First-principles data

With PBEsol, we obtain for 8H-ZnS ((0001) plane strained biaxially by -4.5%, remaining dimensions unchanged) an average nearest-neighbor distance ⟨dNN⟩ of 2.251 Å, a shortest S–neighbor distance in the first coordination shell of 2.250 Å and a longest S–X distance (X = first-shell neighbor) of 2.260 Å.

Calculations on defect chalcopyrite ZnGa2S4 (I-4) (+1% biaxial strain in the (001) plane) with AM05 yield a harmonic average of the effective mass of holes over crystal directions of 0.466 m₀, a strain energy of 0.786 meV/atom and an avg. in-plane stress (+ = tension) of 0.648 GPa.

With PBE0, we obtain for ordered In0.5Al0.5N (P3m1) a computed VBM–CBM gap of 2.8 eV. In experiments on In0.5Al0.5N (alloy, wurtzite, P63mc), the optical gap is 2.56 eV (film, sputtered on sapphire, degenerate n-type 10^20-10^21 cm-3, Burstein-Moss shifted).

Calculations on ordered Zr0.75Ti0.25Si (Pm) with PBE yield a volume of 17 Å3/atom.

Calculations on NbAlN2 (P-3m1) (-2.4% biaxial strain in the (0001) plane) with PBE yield a lattice constant a of 2.837 Å, a lattice constant c of 5.393 Å, a ρ of 6.532 g/cm3, an average nearest-neighbor distance ⟨dNN⟩ of 2.071 Å, a shortest N–neighbor distance in the first coordination shell of 2.017 Å and a longest N–X distance (X = first-shell neighbor) of 2.235 Å.

Calculations on SnGe4STe4 (R3m) with MS2 (remark: doubtful) yield a harmonic average of the effective mass of holes over crystal directions of 0.179 m₀.

Calculations on Sc12MnCoTe4 (P-62m) with MACE-MPA-0 (machine-learned potential) (remark: without LO-TO splitting) yield a top zone-centre optical mode of 231 cm-1.

Calculations on ordered CdSn0.5Ge0.5O3 (R3) (ε_biax = +1% in the (0001) plane) with HSE06@PBE yield a computed VBM–CBM gap of 2.0 eV.

Calculations on half-Heusler MgNiBi (F-43m) with SevenNet-l3i5 (machine-learned potential) (remark: without LO-TO splitting) yield a top zone-centre optical mode of 223 cm-1.

With MACE-MPA-0 (machine-learned potential), we obtain for Al6P2NAs3 (P31m) a bulk elastic modulus of 86 GPa.

Calculations on MnReS4 (P-1) with PBE+D3(BJ) (remark: doubtful) yield a harmonic average of the effective mass of holes over crystal directions of 1.330 m₀.

Calculations on zinc-blende GaSb (F-43m) with PW91 (remark: without LO-TO splitting) yield a top zone-centre optical mode of 212 cm-1. In experiments on it, the highest zone-centre phonon is 226 cm⁻¹ (by Raman scattering, on a bulk sample).

With PBEsol, we obtain for Pb3SnZr2O9 (Cmmm) (P = 12 GPa) a volume of 13 Å3/atom.

With PBEsol, we obtain for ordered Ba0.5Sr0.5TiO3 (P4mm) an average electron effective mass of 0.61 m₀.

With PW91, we obtain for CdCu3S4 (Amm2) a formation energy from the elements of -0.2 eV/atom.

Calculations on ordered Ta0.5Nb0.5N (Pc) with LAK (remark: doubtful: it includes the strain energy of another functional's geometry) yield a formation energy from the elements of -1.1 eV/atom.

With PBEsol, we obtain for SrSn2Si2 (P-3m1) (remark: without LO-TO splitting) a top zone-centre optical mode of 268 cm-1.

Calculations on CrVSe4 (Imma) with MACE-MPA-0 (machine-learned potential) yield a softest optical mode frequency at q = 0 (negative if unstable) of -54.83 cm-1.

With r2SCAN, we obtain for GeWO5 (I4mm) a formation energy from the elements of -1.9 eV/atom.

With Stillinger-Weber (force field), we obtain for ordered Zn0.25Cd0.75S (Cm) (ordered, space group P1, 46% unlike pairs) a volume of 24 Å3/atom.

With SevenNet-l3i5 (machine-learned potential), we obtain for Li2MgMn3O8 (R-3m) a volume of 10 Å3/atom.

Calculations on GaScN2 (P3m1) with GW (G₀W₀@PBE) yield a computed VBM–CBM gap of 3.1 eV.

With PBEsol, we obtain for YInGa2O6 (P-3m1) a computed Eg (direct) of 2.201 eV.

Calculations on fcc Pd with vdW-DF2 yield a c44 of 45.06 GPa, a ν (Hill average) of 0.397, a longitudinal wave velocity of the polycrystalline aggregate of 3.775 km s⁻¹, a transverse acoustic velocity vT in polycrystalline form of 1.559 km s⁻¹ and a Debye temperature from elastic wave velocities of 203.9 K. As measured, it has a C44 of 71.6 GPa (fcc), a Poisson's ratio of 0.39 (296 K, annealed), a longitudinal speed of sound of 4.599 km/s (298 K, quasi-isotropic), a transverse speed of sound of 1900 m/s (fcc) and a Debye temperature of 270 K (resistivity, high-temperature value, from about a third of theta to theta).